Computed values

According to r2SCAN, against HSE06's band edges, interstitial hydrogen in Ga2O4Sn [No. 40] has a donor energy level below the bottom of the conduction band of 1.61 eV, a deepest defect transition level, from the nearer of the VBM and CBM of 1.61 eV, an acceptor CTL w.r.t. VBM of 2.56 eV and a formation energy of H_i⁺ at the VBM relative to H2 gas of -0.97 eV.
According to r2SCAN meta-GGA, LiSi2Th2(201) [No. 127] has an E_surf of 1.3 J/m².
According to r2SCAN meta-GGA, Zr16NiAs15 [Im-3m] has a ρ of 6.79 g/cm³, an E_hull (compound itself excluded from the hull) of 57 meV/atom, a cohesive energy (E_coh) of 5.56 eV atom⁻¹ and a density of states at the Fermi level of 0.47 per eV per atom.
According to r2SCAN meta-GGA, DyFe5B2 [Immm] (remark: 4f moments left out) has a net magnetic moment μ of 1.3 Bohr magnetons per atom.
At the r2SCAN+rVV10 level, CaF6Sn [No. 225] shows a calculated VBM–CBM gap of 6.7 eV.
At the r2SCAN+rVV10 level, AgGaTe3Zn [No. 20] shows a net magnetic moment μ of 0.0 Bohr magnetons per atom.
At the HSE06 hybrid DFT level, La3Cu3Sb4 [I-43d] shows a calculated minimum direct band gap of 0.56 eV and a calculated band-gap energy (incl. SOC) of 0.41 eV.
According to RPA on RPBE's orbitals, for r2SCAN's lowest face, Al3ZnZr2 [No. 166] has a γ_RPA of 1.85 J/m².
According to B3LYP, Au31S16Tl [No. 166] has a net magnetic moment μ of 0.0 Bohr magnetons per atom.
According to r2SCAN meta-GGA, GeLu2Rh3(11-23) [No. 166] has an E_surf of 1.7 J/m².
According to HSE06 hybrid DFT, In7LuSe20 [No. 8] has a calculated band-gap energy (incl. SOC) of 1.45 eV.
According to r2SCAN meta-GGA, AgGaSSe(010) [No. 9] has an IP of 6.0 eV.
At the r2SCAN+rVV10 level, ordered In0.2Al0.8Sb(010) [No. 44] shows an E_surf of 0.7 J/m².
At the r2SCAN+U level, scheelite-type CrO4Sr shows a volume per atom of 14 Å³/atom. Experimentally, CrO4Sr (P21/c) has a volume of 14.26 Å³/atom (diffraction).
At the r2SCAN meta-GGA level, Co8LaSi5 [No. 140] shows a formation energy from the elements of -0.4 eV atom⁻¹.
According to r2SCAN meta-GGA, Al7F48MnSc8(110) [No. 2] has an E_surf of 0.7 J/m².
At the r2SCAN meta-GGA level, MgZn4O5 [P3m1] shows an electron density-of-states effective mass of 0.28 m_0, a hole DOS mass of 2.81 m_0, a minimum energy separation to the next conduction band for states near the CBM of 0.37 eV, a lightest principal electron mass of 0.24 m_0, an electron effective mass in the heaviest direction of 0.51 m_0 and an abs(E_c↑ − E_c↓) of 0.00 eV.
At the r2SCAN meta-GGA level, A15 GeNb3 (remark: the magnetic order is undecided) shows a net magnetic moment μ of 0.1 Bohr magnetons per atom.
At the r2SCAN+rVV10 level, ordered CuIn0.5Al0.5Se1.5S0.5 [No. 1] shows a net magnetic moment μ of 0.0 Bohr magnetons per atom.
According to r2SCAN meta-GGA, CuPdSr(001) [No. 74] has a vacuum work function of 2.7 eV.
According to r2SCAN meta-GGA, In4S4Sn [No. 205] has a modulus of rigidity (G) of 18 GPa and a Young's modulus of 44 GPa.
According to r2SCAN meta-GGA, Ag2BaPd3(111) [No. 65] has an E_surf of 1.1 J/m².
At the DFT (PBEsol) level, a neutral missing gallium atom in GaSc2Te [No. 63] shows a vacancy-induced change in total magnetic moment of 0.00 μ_B.
At the r2SCAN meta-GGA level, B3Mn2(131) [No. 63] (ISPIN = 1) shows a vacuum work function of 5.1 eV.